DFT results

1. monoclinic Cd3AlGaSnO8 [No. 8], biaxial ε_∥ = +1%, (010) plane: HSE06@PBE calculated smallest direct gap 2.038 eV
2. orthorhombic Ga6AlSb7 [No. 44], under 6 GPa pressure: LDA calculated smallest direct gap 0.831 eV
3. tetragonal Bi2S2Te [No. 109]: GGA-PBE calculated smallest direct gap 1.424 eV
4. In2SeS, two-dimensional crystal: HSE06 calculated smallest direct gap 2.454 eV
5. SiO2 [P6222], +2% biaxial strain in the (0001) plane: GLLB-SC calculated smallest direct gap 9.723 eV; vs measured: unstrained SiO2 (P42/mnm): optical gap = 8.75 eV (single crystal, 290 K, optical absorption threshold)
6. tetragonal HfZrSe4 [No. 115]: LDA (remark: doubtful: the gap is so narrow that the bands may be crossed or inverted) calculated smallest direct gap 0.183 eV
7. monoclinic HfZr2TiO8 [No. 6]: GW (G0W0 from PBE) calculated smallest direct gap 5.725 eV
8. hexagonal WMoS4 [No. 187], biaxial ε_∥ = +3%, (0001) plane: LDA calculated smallest direct gap 1.237 eV; vs measured: unstrained WMoS4 (alloy, P63/mmc): smallest direct gap = 1.92 eV (80 K, reflectance)
9. GaSb-I, under 4 GPa pressure: HSE06@PBE calculated smallest direct gap 0.936 eV; vs measured: GaSb (cubic, F-43m) at ambient pressure: band gap = 0.7 eV (300 K)
10. hexagonal BaH2 [No. 194]: HSE06 calculated smallest direct gap 3.641 eV
11. trigonal YScAlN3 [No. 156]: WC calculated smallest direct gap 1.415 eV
12. La2NCl3 [Ibam], +0.5% biaxial strain in the (001) plane: HSE06@PBE calculated smallest direct gap 4.747 eV
13. rhombohedral SnSi7C8 [No. 160]: GGA-PBE calculated smallest direct gap 1.863 eV
14. rhombohedral InGa5N6 [No. 146]: LDA calculated smallest direct gap 1.200 eV
15. tetragonal InY2AlN4 [No. 115], ε_[100] = +1%, uniaxial: GGA-PBEsol (remark: doubtful: the gap is so narrow that the bands may be crossed or inverted) calculated smallest direct gap 0.788 eV
16. trigonal MgZnO2 [No. 156], +3.6% (0001) biaxial strain, out-of-plane dimension fixed: HSE06@PBE calculated smallest direct gap 3.229 eV; vs measured: MgZnO2 (alloy, P63mc): band gap = 4.5 eV (film)
17. BiInS2Te [Imm2]: r²SCAN calculated smallest direct gap 1.687 eV
18. tetragonal NaLaTi2O6 [No. 123], lattice parameters set to NaLaZr2O6 values: WC calculated smallest direct gap 1.845 eV
19. rhombohedral Hf3Ge3N8 [No. 146]: HSE06@PBE calculated smallest direct gap 2.322 eV
20. TiSi3C4 [P-4m2]: HSE06 calculated smallest direct gap 2.234 eV
21. tetragonal Cs2SrPbCl6 [No. 123], lattice parameters set to Cs2BaPbCl6 values: HSE06@PBE calculated smallest direct gap 3.712 eV
22. trigonal HgZn5S6 [No. 156]: HSE06+D3(BJ) calculated smallest direct gap 2.077 eV
23. PbSn2O3 [P21/m]: HSE06@PBE calculated smallest direct gap 2.151 eV
24. trigonal Zn4S3Se [No. 156], applied [0001]–[1-100] shear of +2.4%: HSE06@PBE calculated smallest direct gap 2.465 eV
25. trigonal MgCd7S6Se2 [No. 156]: HSE06@PBE calculated smallest direct gap 1.635 eV
26. 51R-SiC [R3m], +1.5% uniaxial strain along [0001]: r²SCANh calculated smallest direct gap 4.132 eV; vs measured: unstrained SiC (3C, F-43m): smallest direct gap = 6.0 eV (298 K)
27. MgO [Fm-3m]: PBE0 calculated smallest direct gap 6.938 eV; vs measured: band gap = 7.8 eV
28. gamma-P3N5, ε_[001] = -3.6%, uniaxial: r²SCAN calculated smallest direct gap 3.789 eV
29. TiO2 [P42/nmc]: HSE03 calculated smallest direct gap 3.761 eV; vs measured: TiO2 (anatase, I41/amd): smallest direct gap = 3.98 eV (experiment quoted from earlier work)
30. Ga3AlO6 [Cm], +2% uniaxial strain along [010]: HSE06@PBE calculated smallest direct gap 4.420 eV; vs measured: Al0.5Ga1.5O3 (alloy, monoclinic beta, C2/m): band gap = 5.15 eV (film, XPS energy loss onset)
31. CdZnO2 [Pmc21], +2.25% biaxial strain in the (010) plane: GGA-PBE (remark: doubtful: the gap is so narrow that the bands may be crossed or inverted) calculated smallest direct gap 0.044 eV
32. cubic CaF2 [No. 225], ε_[001] = +0.5%, uniaxial: LDA calculated smallest direct gap 6.958 eV; vs measured: unstrained CaF2 (fluorite, Fm-3m): smallest direct gap = 11.7 eV (single crystal, Γ15-Γ1 interband transition, above exciton peak, reflection spectra)